First-principles data

* Cs₂Tb₂NpSe₆ (space group #12): r²SCAN+rVV10 (remark: 4f levels left out) energy above the ground-state hull 1 meV/atom, theoretical density 5.64 g/cm3, total magnetic moment without the 4f contribution 0.00 μB per formula unit
* C8H6CdClN3O3S (space group P21): r²SCAN+rVV10 shifted to the HSE06 gap refractive index extrapolated to infinite wavelength 1.77, ε_inf 3.13, n at 589 nm 1.80, optical anisotropy Δn in the long-wavelength limit 0.181, birefringence Δn at 589 nm 0.205, constringence 32
* Ba₂TmReO₆ (space group #225): r²SCAN (remark: 4f moments left out) logarithmic derivative of the magnetic moment with respect to volume 0.07, bulk modulus B 161 GPa
* NH₄Ti(C₂O₄)₂·2H₂O (space group #181): r²SCAN+U+rVV10 elastic stiffness constant C11 70.3 GPa, elastic stiffness constant C12 40.6 GPa, elastic stiffness constant C13 42.0 GPa, elastic stiffness constant C33 54.0 GPa, elastic stiffness constant C44 13.7 GPa
* Ba₆Pt₂P (space group #12): r²SCAN+rVV10 reflectance at a wavelength of 450 nm 19 %, reflectance at a wavelength of 550 nm 26 %, reflectance at a wavelength of 633 nm 32 %, reflectance at a wavelength of 650 nm 33 %
* Hf₂MnRu (space group #225): r²SCAN total DOS at the Fermi energy calculated with SOC 0.58 per eV per atom, cohesive energy including spin-orbit coupling 5.76 eV/atom
* InSnSb2 (space group R-3m): r²SCAN+rVV10 calculated band-gap energy 0.00 eV
* RhPt3Al (space group Cmcm): r²SCAN average volume of rhodium atoms by Bader partitioning 15.3 Å^3, average volume of platinum atoms by Bader partitioning 17.5 Å^3, average volume of aluminum atoms by Bader partitioning 5.0 Å^3
* SrFeRhP₂ (space group #119): r²SCAN (remark: With all its spins parallel, the crystal lies 82 meV per spin above this order in r2SCAN, which is far less than in the model. So its spins don't follow the model, and none of these values can be relied on) average iron spin moment with its induced spin polarisation included 2.09 μB
* Tl2Pb2USe6 (space group C2/m): r²SCAN+rVV10 hole eff. mass (b direction) 1.0 m0, m_h* at 12° from [101̄] 1.4 m0, m_h* at 9° from [101] 4.8 m0
* BaB4O7 (space group Pnma): r²SCAN shifted to the HSE06 gap refractive index extrapolated to infinite wavelength 1.74, ε_inf 3.02, n at 589 nm 1.75, optical anisotropy Δn in the long-wavelength limit 0.003, birefringence Δn at 589 nm 0.003, constringence 97 [lab value: BaB4O7 (P21/c): refractive index 1.666 (powder, at 589 nm, greatest principal value, grain immersion in white light)]
* GdPa2O6 (space group Immm): r²SCAN reflectance at a wavelength of 450 nm 15 %, reflectance at a wavelength of 550 nm 13 %, reflectance at a wavelength of 633 nm 12 %, reflectance at a wavelength of 650 nm 11 %